- tetragonal intermetallic MoMnPt6 (P4/mmm, tetragonal): DFT (r2SCAN) unscreened free-electron (Drude) plasma energy 3.74 eV, minimum unscreened plasma energy over polarizations 2.79 eV, LSPR quality factor −ε′/ε″ (λ = 633 nm) 0.05, solar absorptance at zero transmittance 34 %, luminous transmittance of a 10 nm thick film 11 %, width of the hyperbolic region 0.00 eV
- tetragonal intermetallic RhPd2Ga3 (P4/mmm, tetragonal): DFT (r2SCAN) width of the hyperbolic region 0.00 eV, mean imaginary part of the interband dielectric function from 800 to 2500 nm 32
- monoclinic C11H13N5O4 (P21, monoclinic): r2SCAN+rVV10 electron effective mass m* 6.80 m_0
- orthorhombic GdSI (Pmmn, orthorhombic): r2SCAN+rVV10 shifted to the HSE06 gap absorption threshold for vertical transitions at α = 1 μm⁻¹ 3.73 eV, computed excess of the optical onset over the energy gap 0.20 eV, absorption threshold for vertical transitions at α = 10 μm⁻¹ 3.87 eV, coefficient of direct absorption for 589 nm light 0.00 per μm, photovoltaic efficiency limit of a 0.5 μm film from direct optical transitions 0.5 %
- K3Pb2NpSe6 (C2/m): r2SCAN+rVV10 mean atomic volume 30 Å3/atom
- tetragonal intermetallic Ba3SrIn4 (P4/mmm, tetragonal): DFT (r2SCAN) C11 39.6 GPa, C12 15.2 GPa, C13 16.6 GPa, C33 40.8 GPa, C44 22.5 GPa, C66 23.7 GPa
- monoclinic AmCrSrRaO6 (C2/c, monoclinic): r2SCAN+U energy above the ground-state hull 69 meV/atom, crystallographic density Dx 8.35 g/cm3, formation energy per atom including spin-orbit coupling -2.889 eV per atom
- triclinic (H3O)Na3(UO2)2(SeO3)4·H2O (P-1, triclinic): r2SCAN+rVV10 mean atomic volume 13 Å3/atom
- Sr4PSe2Br (P2/m): r2SCAN+rVV10 shifted to the HSE06 gap computed excess of the optical onset over the energy gap 0.24 eV, absorption threshold for vertical transitions at α = 10 μm⁻¹ 2.81 eV, coefficient of direct absorption for 589 nm light 1.7 per μm, photovoltaic efficiency limit of a 0.5 μm film from direct optical transitions 24.1 %
- tetragonal intermetallic Pt5AuZn4 (P4/mmm, tetragonal): DFT (r2SCAN) mean Bader basin volume V_Bader of Pt 17.9 Å^3, mean Bader basin volume V_Bader of Au 16.6 Å^3, mean Bader basin volume V_Bader of Zn 10.0 Å^3
- CsTlRe2O8 (P-3m1): hybrid DFT (HSE06) computed band-gap energy 4.8 eV
- monoclinic Na3SiO3(OH)·H2O (P21/c, monoclinic): DFT (r2SCAN) C46 3.2 GPa
- tetragonal Cs2NaN3H6 (P42/m, tetragonal): DFT (r2SCAN) computed band-gap energy 2.2 eV
- monoclinic Ba3Ge4As6 (P21/m, monoclinic): r2SCAN+rVV10 mean atomic volume 27 Å3/atom
- monoclinic C12H4Cl4S4 (P21/c, monoclinic): r2SCAN+rVV10 shifted to the HSE06 gap RI (long-wavelength limit) 2.02, optical permittivity ε_opt 4.10, refractive index at a wavelength of 589 nm 2.11, Δn(λ → ∞) 0.416, birefringence value (Δn) at λ = 589 nm 0.489, constringence 15
- Hf6Rh5Ir (Immm): DFT (r2SCAN) plasma frequency 4.65 eV, rms band velocity at the Fermi level 4.41 ×10⁵ m/s, figure of merit ρ0λ 10.6 ×10⁻¹⁶ Ω m², lowest Drude plasma frequency 4.06 eV, maximum Drude plasma frequency 5.41 eV, product of resistivity and electron mean free path along the most favourable axis 8.05 ×10⁻¹⁶ Ω m²
- monoclinic Ru4H3BC12O12 (Cm, monoclinic): r2SCAN+rVV10 me* (DOS) 10 m_0, 300 K effective density of conduction-band states NC 8e+20 cm^-3, spacing of the two lowest CBs 0.13 eV, hole effective mass 47 m_0, hole density-of-states effective mass 18 m_0, effective density of states in the valence band at 300 K 2e+21 cm^-3
- monoclinic intermetallic Ni3Pt4Al2 (C2/m, monoclinic): DFT (r2SCAN) density of states at the Fermi level 0.68 per eV per atom
- monoclinic copper selenite (C2/m, monoclinic): r2SCAN+rVV10 electron effective mass along a direction 2° from [10−1] 2.1 m_0, conduction-band effective mass along b 7.9 m_0, electron effective mass along a direction 15° from [101] 15 m_0
- monoclinic intermetallic LaYCo (Cm, monoclinic): DFT (r2SCAN) density of states at the Fermi level 0.76 per eV per atom
- Ti3Rh12Sn (P4/mmm): DFT (r2SCAN) interband part of Im ε(ω) at a photon energy of 0.5 eV 66, interband part of Im ε(ω) at a photon energy of 0.75 eV 53, interband part of Im ε(ω) at a photon energy of 1 eV 59, interband part of Im ε(ω) at a photon energy of 1.25 eV 55, interband part of Im ε(ω) at a photon energy of 1.5 eV 45, interband part of Im ε(ω) at a photon energy of 2 eV 37
- monoclinic RhSe4 (rhodium selenide) (P21/c, monoclinic): r2SCAN+rVV10 L* 73, CIELAB a* -4, b* 2, CIELAB chroma C* 4
- monoclinic ZnNiGaO4 (zinc nickel gallium oxide) (C2/c, monoclinic): r2SCAN+U mh at 9° to the (001) plane normal 1.0 m_0, effective mass of holes at 9° to the a-axis 2.4 m_0, hole effective mass along the b axis 3.0 m_0
- triclinic Fe3Cr12S20 (iron chromium sulfide) (P-1, triclinic): DFT (r2SCAN) μ0M 0.51 T, P(EF) 100 %
- tetragonal intermetallic NiRuIr2 (P4/mmm, tetragonal): DFT (r2SCAN) real part of the relative permittivity at 633 nm -25, imaginary part of the dielectric constant at a wavelength of 633 nm 38
- orthorhombic intermetallic La4ZnSn8 (Pmm2, orthorhombic): DFT (r2SCAN) plasma frequency 3.00 eV, rms band velocity at the Fermi level 5.40 ×10⁵ m/s, figure of merit ρ0λ 32.1 ×10⁻¹⁶ Ω m², lowest Drude plasma frequency 1.36 eV, maximum Drude plasma frequency 3.85 eV, product of resistivity and electron mean free path along the most favourable axis 20.1 ×10⁻¹⁶ Ω m²
- DyCuSi (P63/mmc): DFT (r2SCAN) absorption cross section per unit volume of a small sphere in water from 400 to 700 nm 23 μm²/μm³, absorption cross section per unit volume of a small sphere in water from 700 to 1350 nm 4.5 μm²/μm³
- monoclinic Bi4B6O15 (C2/c, monoclinic): DFT (r2SCAN) mean Bader basin volume V_Bader of Bi 17.0 Å^3, mean Bader basin volume V_Bader of B 1.2 Å^3, mean Bader basin volume V_Bader of O 12.2 Å^3
- Ni9AlSb2 (P4/mmm): DFT (r2SCAN) reflectivity (450 nm) 52 %, reflectivity (550 nm) 64 %, reflectivity (633 nm) 68 %, reflectivity (650 nm) 69 %
- triclinic C9H9NO2 (P-1, triclinic): r2SCAN+rVV10 mean atomic volume 9 Å3/atom [lab value: volume = 9.20 Å³/atom (150 K, diffraction)]
- CsRb3I4 (Pm-3m): r2SCAN+rVV10 shortest Cs–I bond length 3.71 Å, shortest Rb–I bond length 3.71 Å
- Ag2CuBrCl3 (R-3m): r2SCAN+U μ0M 0.073 T, P(EF) -76 %